{"compound": "mercury indium sulfide thiospinel", "method": "revPBE", "effective mass of electrons [m₀]": 0.05}
{"compound": "monoclinic Bi₄PO₄Cl", "space_group": "C2/m, monoclinic", "method": "vdW-DF-C09", "remark": "doubtful: the gap is so narrow that the bands may be inverted", "effective mass of electrons [m₀]": 0.14}
{"compound": "monoclinic ordered SnS₀.₂₅Se₀.₅Te₀.₂₅", "space_group": "Pm, monoclinic", "system": "two-dimensional (2D) nanosheet, 2-layer slab", "method": "DFT-LDA", "effective mass of electrons [m₀]": 0.16}
{"compound": "rhombohedral ordered InTe₀.₅Se₀.₅", "space_group": "R3m, rhombohedral", "system": "two-dimensional (2D) nanosheet, thickness 1 layer", "method": "PW91", "effective mass of electrons [m₀]": 0.17}
{"compound": "monoclinic ordered InTe₀.₅Se₀.₂₅S₀.₂₅", "space_group": "Pm, monoclinic", "method": "RPBE", "effective mass of electrons [m₀]": 0.10}
{"compound": "hexagonal ordered AlSe₀.₅S₀.₅", "space_group": "P6₃mc, hexagonal", "method": "r2SCAN+D4", "effective mass of electrons [m₀]": 0.50}
{"compound": "monoclinic Ga₂CdZn₂GeO₈", "space_group": "Cm, monoclinic", "method": "GGA-PBE", "effective mass of electrons [m₀]": 0.16}
{"compound": "monoclinic ordered CdInAl₀.₅Ga₀.₅O₄", "space_group": "C2/m, monoclinic", "method": "GGA-PBE", "effective mass of electrons [m₀]": 0.18}
{"compound": "α-As2Te3", "space_group": "C2/m", "experiment": "electron mass 0.36 m_e (300 K)", "method": "r2SCAN+D3(BJ)", "effective mass of electrons [m₀]": 0.14}
{"compound": "monoclinic AsPTe₃", "space_group": "C2/m, monoclinic", "system": "two-dimensional (2D) nanosheet, 3-layer slab", "method": "r²SCAN", "effective mass of electrons [m₀]": 0.09}
{"compound": "Ga4AlSb5", "space_group": "R3m", "method": "PBE+D3", "effective mass of electrons [m₀]": 0.02}
{"compound": "CdI2-type magnesium iodide", "system": "two-dimensional (2D) nanosheet, 2-layer slab", "method": "PBE+D3(BJ)", "remark": "doubtful: the result may have an error that comes from the set-up or the analysis", "effective mass of electrons [m₀]": 0.42}
{"compound": "trigonal WSeTe", "space_group": "P3̄m1, trigonal", "method": "r2SCAN+D3(BJ)", "remark": "doubtful: the gap is so narrow that the bands may be inverted", "effective mass of electrons [m₀]": 0.70}
{"compound": "rhombohedral WIn₃Al₃O₁₂", "space_group": "R3, rhombohedral", "method": "WC", "effective mass of electrons [m₀]": 0.35}
{"compound": "trigonal K₁.₅Na₀.₅SeO₄", "method": "r2SCAN+rVV10", "effective mass of electrons [m₀]": 0.55}
{"compound": "monoclinic ordered SnS₁.₅Se₀.₅", "space_group": "Cm, monoclinic", "method": "PBE+D3(BJ)", "remark": "doubtful", "effective mass of electrons [m₀]": 0.33}
{"compound": "rhombohedral ordered Mg₀.₅Zn₀.₅Si₀.₅Ge₀.₅O₃", "space_group": "R3, rhombohedral", "method": "GGA-PBE", "effective mass of electrons [m₀]": 0.31}
{"compound": "monoclinic ordered CaI₁.₅Br₀.₅", "space_group": "C2/m, monoclinic", "method": "GGA-PBEsol", "effective mass of electrons [m₀]": 0.65}
{"compound": "Hf4ZrSe10", "space_group": "C2/m", "system": "sheet, 1 layer", "method": "r2SCAN+D3(BJ)", "remark": "doubtful", "effective mass of electrons [m₀]": 0.40}
{"compound": "tetragonal AuK₂RbO", "space_group": "P4/mmm, tetragonal", "method": "LAK", "effective mass of electrons [m₀]": 0.38}
{"compound": "CdZn4Se5", "space_group": "Cm", "method": "GGA-PBEsol", "effective mass of electrons [m₀]": 0.08}
{"compound": "As2PN5", "space_group": "Cm", "method": "optB88-vdW", "effective mass of electrons [m₀]": 0.33}
{"compound": "monoclinic W₃S₄Se₂", "space_group": "Cm, monoclinic", "method": "PBE+D3(BJ)", "effective mass of electrons [m₀]": 0.64}
{"compound": "rhombohedral ordered Mg₀.₂Cd₀.₈Se", "space_group": "R3m, rhombohedral", "method": "PBEsol+D3", "effective mass of electrons [m₀]": 0.08}
{"compound": "3R-molybdenum diselenide", "system": "two-dimensional (2D) nanosheet, 3-layer slab", "method": "PBE+D3(BJ)", "effective mass of electrons [m₀]": 0.66}
{"compound": "trigonal BAs (boron arsenide)", "space_group": "P3m1, trigonal", "system": "two-dimensional (2D) nanosheet, 3-layer slab", "method": "DFT-LDA", "effective mass of electrons [m₀]": 0.29}
{"compound": "tausonite (strontium titanate)", "experiment": "electron mass 1.5 mₑ (a cyclotron mass, at a low temperature, by quantum oscillations, on electron-doped single crystals)", "method": "GGA-PBE", "effective mass of electrons [m₀]": 0.58}
{"compound": "β-lead(II) oxide", "method": "r²SCAN", "effective mass of electrons [m₀]": 0.34}
{"compound": "orthorhombic ZrHfSiN₄", "space_group": "I2₁2₁2₁, orthorhombic", "method": "GGA-PBEsol", "effective mass of electrons [m₀]": 0.53}
{"compound": "1T-tin diselenide", "space_group": "P3̄m1, trigonal", "system": "two-dimensional (2D) nanosheet, thickness 1 layer", "method": "DFT-LDA", "effective mass of electrons [m₀]": 0.31}
{"compound": "tetragonal AlGa₂As₂Sb", "space_group": "I4̄m2, tetragonal", "method": "GGA-PBE", "remark": "doubtful: the gap is so narrow that the bands may be inverted", "effective mass of electrons [m₀]": 0.02}
{"compound": "MgSn3O4", "space_group": "Pmm2", "method": "DFT-LDA", "effective mass of electrons [m₀]": 0.43}